Q: What does PBE0 give for Li2FeO4 (space group Cmcm, No. 63) (remark: not the ground state)?
A: The net magnetic moment μ is 0.29 Bohr magnetons per atom.

Q: What does r²SCAN give for melilite-type Ba2CuGe2O7?
A: The net magnetic moment μ is 0.08 Bohr magnetons per atom.

Task: estimate the GGA-PBEsol result for Pt5NiZn4 (space group P4/mmm, No. 123).
Answer: net magnetic moment μ 0.07 Bohr magnetons per atom

Task: estimate the r²SCAN result for PuRu2Si2 (space group Fmmm, No. 69) (+1.2% biaxial strain in the (001) plane) (remark: not the ground state).
Answer: net magnetic moment μ 0.00 Bohr magnetons per atom

Task: estimate the GGA-PBEsol result for L12 Fe3Ga (+2% uniaxial strain along [110], other dimensions held).
Answer: net magnetic moment μ 1.75 Bohr magnetons per atom

Task: estimate the vdW-DF-C09 result for BaAg2CuF8 (space group I-4, No. 82) (at 15 GPa) (remark: doubtful: the run may have ended in a false, metastable or unconverged electronic or spin state).
Answer: net magnetic moment μ 0.00 Bohr magnetons per atom

Task: estimate the BLYP+SOC result for IrMn (space group P4/mmm) (+1.2% shear strain between [110] and [001]).
Answer: net magnetic moment μ 0.00 Bohr magnetons per atom

Q: What does GGA-PBEsol give for Eu2HgSeTe2 (space group I4/mmm)?
A: The net magnetic moment μ is 2.23 Bohr magnetons per atom.

Task: estimate the GGA-PBEsol result for Gd2Pd6In (space group P-3m1).
Answer: net magnetic moment μ 1.57 Bohr magnetons per atom

Task: estimate the PBEsol+SOC result for UPSe (space group P4/nmm, No. 129) (remark: doubtful).
Answer: net magnetic moment μ 0.51 Bohr magnetons per atom
Measurements on UPSe (I4/mmm) find a saturation moment per atom of 0.3433 μB (5 K, spontaneous moment from easy-axis magnetisation).

Task: estimate the r²SCAN result for Mn3PtPd2 (space group P4/mmm, No. 123) (remark: not the ground state).
Answer: net magnetic moment μ 2.25 Bohr magnetons per atom

Task: estimate the MGGAC result for Mn2CrSi (space group I4/mmm, No. 139).
Answer: net magnetic moment μ 1.15 Bohr magnetons per atom

Q: What does vdW-DF-cx give for Mn2RhSe4 (space group C2/m, No. 12) (spins 120° spiral)?
A: The net magnetic moment μ is 0.00 Bohr magnetons per atom.

Task: estimate the AM05 result for MnCo2Pt9 (space group P4/mmm, No. 123).
Answer: net magnetic moment μ 0.84 Bohr magnetons per atom

Q: What does PBEsol+SOC give for CaCrCoC2 (space group I-4m2)?
A: The net magnetic moment μ is 0.13 Bohr magnetons per atom.

Task: estimate the DFT-LDA result for Cu2CoCl4 (space group I-42m, No. 121).
Answer: net magnetic moment μ 0.43 Bohr magnetons per atom